DFT results

We ran PET-OMAD-S+D3(BJ) (machine-learned potential) on Ga2AlAs3 in I-4m2 and found that its elastic Debye temperature is 324.8 K. We ran PBE on OsSe2 in Pnnm and found that its elastic Debye temperature is 372.6 K. We ran PBEsol on LiCaP in P-62m and found that its elastic Debye temperature is 536.8 K. We ran PET-OMat-S (machine-learned potential) on KTiH3 in Pm-3m (remark: not the ground state) and found that its elastic Debye temperature is 484.1 K. We ran PBEsol on NaO3Cl in P21/m and found that its elastic Debye temperature is 227.7 K. Experiment gives NaO3Cl (P213) a Debye temperature of 234 K. We ran PBE on La2PbSnO6 in R-3 and found that its elastic Debye temperature is 312.2 K. When L12 Pd3Fe is calculated with PBE, the elastic Debye temperature is 341.2 K. We ran PBEsol on Al3As2Sb in P3m1 (on the lattice of Ga3As2Sb) and found that its elastic Debye temperature is 338.9 K. We ran PET-OMAD-S (machine-learned potential) on GaB4As5 in Cm and found that its elastic Debye temperature is 528.4 K. When Cd4SeSTe2 in P2/m is calculated with PBEsol, the elastic Debye temperature is 223.4 K. We ran BLYP on hcp Ag in P63/mmc and found that its elastic Debye temperature is 187.8 K. In the lab, Ag (856-layer polytype, Fm-3m) shows a Debye temperature of 215 K (calorimetric, from temperature where cv = 2.856R). We ran rigid-ion Morse (force field) on CaBaZr2O6 in Amm2 and found that its elastic Debye temperature is 572.8 K. We ran PET-OMAD-S (machine-learned potential) on rock-salt InN in Fm-3m and found that its elastic Debye temperature is 487.1 K. As measured, InN (P63mc) has a Debye temperature of 660 K (calorimetric, fit over narrow temperature range, heat capacity Debye fit). We ran MEAM (force field) on bcc Fe in Im-3m (started as Fmmm) and found that its elastic Debye temperature is 484.2 K. As measured, it has a Debye temperature of 470 K (compiled low-temperature limit). We ran r²SCAN on CSi7 in Pmm2 and found that its elastic Debye temperature is 715.9 K. We ran r²SCAN on cinnabar HgTe and found that its elastic Debye temperature is 111.8 K. As measured, HgTe (zincblende, F-43m) has a Debye temperature of 143 K (T → 0 limit, from elastic constants, ultrasonic pulse superposition). When Al2PAs in P3m1 is calculated with LDA, the elastic Debye temperature is 440.6 K. We ran PBE on Cu3Au-type MnZn3 (remark: not the ground state) and found that its elastic Debye temperature is 346.8 K. When InGa3AlNAs4 in Cm is calculated with MACE-MPA-0 (machine-learned potential), the elastic Debye temperature is 294.7 K. We ran PBEsol on Ni and found that its elastic Debye temperature is 523.2 K. When it is measured, the Debye temperature is 375 K (fcc). When Si3Ge8C in Pm is calculated with PET-OMat-S (machine-learned potential), the elastic Debye temperature is 391.8 K. When ordered Ga0.2Sc0.8N in R-3m is calculated with PBE, the elastic Debye temperature is 742.8 K. When Ga6P5As in Cm is calculated with GFN1-xTB (tight binding), the elastic Debye temperature is 361.6 K. When BaNCOCl in P2_1/m is calculated with PBE, the elastic Debye temperature is 249.4 K. We ran GFN1-xTB (tight binding) on AlGa5N6 in Cm and found that its elastic Debye temperature is 459.2 K. When ordered Al0.25Ga0.75N in P3m1 is calculated with PBEsol, the elastic Debye temperature is 664.7 K. When NiAl in R-3m (started as CuPt type) is calculated with PBE, the elastic Debye temperature is 470.3 K. We ran PBE on LaBiGa2O6 in R3 and found that its elastic Debye temperature is 410.0 K. When tetragonal SrSi2 is calculated with PET-OMat-S (machine-learned potential), the elastic Debye temperature is 370.3 K. Measurements on SrSi2 (P4332) find a Debye temperature of 380 K (polycrystal, from elastic constants, quoted from Hashimoto et al.). We ran PBE on delta-TaN and found that its elastic Debye temperature is 418.1 K. When Cu is calculated with GFN1-xTB (tight binding), the elastic Debye temperature is 219.4 K. Experimentally, it has a Debye temperature of 315 K (fcc, 298 K). We ran LDA on AlB2N2P in Cm and found that its elastic Debye temperature is 701.2 K.